When Fe2NiGa (F-43m) is measured, the saturation moment per atom is 1.222 μB (inverse Heusler, Hg2CuTi type, SQUID magnetometry). DFT-r2SCAN gives Fe2NiGa (space group F-43m) a net magnetic moment μ of 1.33 Bohr magnetons per atom.
DFT-r2SCAN predicts that cobalt dissolved at low concentration in Mo3N2 (space group R-3m) has an enthalpy of solution of Co of 0.89 eV, a dissolution energy of cobalt at saturation of 0.89 eV and a V(cell with one Co solute) − V(pristine cell) of -3.6 Å^3.
r2SCAN+rVV10 predicts that Cs3Tb2Br9 (10-14) (space group R-3c) has an E_surf of 0.21 J/m^2.
DFT-r2SCAN predicts that Mg2CoGa3 (space group Cmcm) has an E_f of -0.18 eV per atom.